DFT results

When AsCl₅ (C2/m) (under 1.5 GPa) is calculated with HSE06+D3, the longest distance from As to its first shell of neighbours is 2.251 Å and the change in volume is -11.46 %.

When YPd₂Bi (Pm3̄m) is calculated with TPSS (remark: doubtful), the density of states within about 0.4 eV of the Fermi level is 0.365 states/eV per atom.

When elpasolite Cs2NaYBr6 (Fm-3m) (-0.8% biaxial strain in the (001) plane) is calculated with rSCAN, the mean electron mass is 1.28 electron masses.

We ran HSE on Na2SiSe3 (Cmc21) (+1% biaxial strain in the (001) plane, other dimensions held) and found that its mean electron mass is 0.30 electron masses.

When corundum-type In₂O₃ (shear strain of +1.5% between the [0001] and [11̄00] directions) is calculated with r²SCAN (remark: doubtful: the differences between the cells may be largely numerical noise or rounding), the mean electron mass is 0.19 electron masses. As measured, unstrained In2O3 (Ia-3) has an electron mass of 0.3 m_e (density-of-states).

We ran r²SCAN+rVV10 on WSSe (Pm) (uniaxial ε_[001] = +2.25%, ε⊥ = 0) and found that its calculated band gap is 1.13 eV. Measurements on WSSe (P3m1) find an optical gap of 1.9 eV (film, 1 layer, 0 K, photoluminescence).

When UCo₂Ge₂ (I4/mmm) ((001)-plane biaxial strain: +0.8%) is calculated with r²SCAN (remark: doubtful), the volume is 16.1 Å³ per atom. Measurements on unstrained UCo2Ge2 (I4/mmm) find a volume of 15.81 Å³/atom (diffraction).

When VNi (P4/mmm) is calculated with GGA-PBEsol, the density of states within about 0.2 eV of the Fermi level is 0.926 states/eV per atom and the mean Fermi velocity is 3.655 10⁵ m/s.